| Compound | Symmetry | System | Theory | Remark | Result | experiment |
|---|---|---|---|---|---|---|
| Sr-substituted polar orthorhombic ZrO₂ with Sr on 3.12% of cation sites and 1.56% of the O sites vacant to compensate it | - | (001) thin film under -2% biaxial strain, one quasirandom Zr₃₁SrO₆₃ supercell | LDA | not checked against measurements | unit-cell dimension a 5.118 Å; b-axis length 4.921 Å; c lattice parameter 5.128 Å | - |
| rutile TiO2 | - | (001) film at +2% biaxial strain, space group I-4, the ideal rutile cell's axes a ≤ b | PBEsol | not checked against measurements | length of lattice vector a 4.685 Å; cell length b 4.685 Å; unit cell parameter c 2.910 Å; formula unit volume V_fu 31.94 Å³ | - |
| CaTl₃ | #221 | - | r²SCAN | - | length of lattice vector a 4.824 Å | a = 4.796 Å (L1_2) |
| Lu3Pt4 | R-3 | - | r²SCAN | - | a (hexagonal axes) 12.884 Å; lattice parameter c (hexagonal setting) 5.637 Å | - |
| layered hexagonal (held flat) GaN with La on 8.33% of the cation sites | - | clamped to the wurtzite phase's (0001) plane at +3% biaxial strain, one quasi-random Ga44La4N48 cell | LDA | not checked against measurements | unit-cell dimension a 3.319 Å; c lattice parameter 4.846 Å | - |
| zinc blende Al₀.₆₇Sc₀.₃₃N doped with 16.7% Gd on the cation sites | - | zero stress, one Al₂₄Sc₁₆Gd₈N₄₈ special quasirandom structure (SQS) | r2SCAN+rVV10 | not checked against measurements | unit-cell dimension a 4.684 Å | - |
| perovskite-type CaTiO₃ in which zirconium replaces 3 of the titanium atoms in 8 formula units | - | single stress-free SQS cell, P1, axes a_pc ≤ b_pc ≤ c_pc | LDA | not checked against measurements | length of lattice vector a 3.831 Å; cell length b 3.844 Å; unit cell parameter c 3.851 Å; formula unit volume V_fu 56.68 Å³; average M–X–M angle between connected octahedra 149.1 °; greatest deviation of any interaxial angle from 90° 1.7 ° | - |
| La,Al-codoped polar orthorhombic (Pca2_1) Hf₀.₅Zr₀.₅O₂ with La on 3.12% and Al on 3.12% of the cation sites and compensating vacancies on 1.56% of the O sites | - | zero stress, one Hf₁₅Zr₁₅LaAlO₆₃ special quasirandom structure (SQS) | r2SCAN+rVV10 | not checked against measurements | unit-cell dimension a 5.250 Å; b-axis length 5.027 Å; c lattice parameter 5.081 Å | - |
| NaCl-type Al₀.₇₅Sc₀.₂₅N with B substituting 12.5% of the cations | - | zero stress, one Al₃₀Sc₁₂B₆N₄₈ special quasirandom structure (SQS) | LDA | not checked against measurements | unit-cell dimension a 4.152 Å | - |
| NaCl-type GaN with Lu substituting 4.17% of the cations | - | zero stress, one Ga₄₆Lu₂N₄₈ special quasirandom structure (SQS) | r²SCAN | not checked against measurements | unit-cell dimension a 4.247 Å | - |
| Mg-Sn codoped zincblende AlN with 12.5% and 12.5% of the cations replaced, respectively | - | zero stress, one Al₃₆Mg₆Sn₆N₄₈ special quasirandom structure (SQS) | PBEsol | not checked against measurements | unit-cell dimension a 4.483 Å | - |
| Gd-substituted polar orthorhombic HfO₂ with Gd on 6.25% of cation sites and 1.56% of the O sites vacant to compensate it | - | (111) thin film under +2% biaxial strain, one quasirandom Hf₃₀Gd₂O₆₃ supercell | r2SCAN+rVV10 | not checked against measurements | unit-cell dimension a 5.293 Å; b-axis length 5.081 Å; c lattice parameter 5.110 Å | - |
| perovskite-type SrTiO₃ with 2 In on the Ti sublattice and 1 vacancy on the O sublattice per 8 formula units | - | lowest-energy configuration found, zero stress, space group P1, pseudocubic axes with a ≤ b ≤ c | PBEsol | not checked against measurements | length of lattice vector a 3.907 Å; cell length b 3.942 Å; unit cell parameter c 4.000 Å; formula unit volume V_fu 61.60 Å³; average M–X–M angle between connected octahedra 165.2 °; greatest deviation of any interaxial angle from 90° 0.3 ° | - |
| Mg and Ta co-doped wurtzite GaN (33.3% and 16.7% of cation sites, respectively) | - | zero stress, one Ga₂₄Mg₁₆Ta₈N₄₈ special quasirandom structure (SQS) | r²SCAN | not checked against measurements | unit-cell dimension a 3.306 Å; c lattice parameter 5.210 Å | - |
| anti-Th3P4-type La₄Sb₃ | - | - | r²SCAN | without dispersion, so weakly bound layers or chains may lie too far apart | length of lattice vector a 9.727 Å | a = 9.649 Å (diffraction) |
| La-substituted polar orthorhombic HfO₂ with La on 6.25% of cation sites and 1.56% of the O sites vacant to compensate it | - | (111) thin film under +2% biaxial strain, one quasirandom Hf₃₀La₂O₆₃ supercell | r2SCAN+rVV10 | not checked against measurements | unit-cell dimension a 5.308 Å; b-axis length 5.088 Å; c lattice parameter 5.122 Å | - |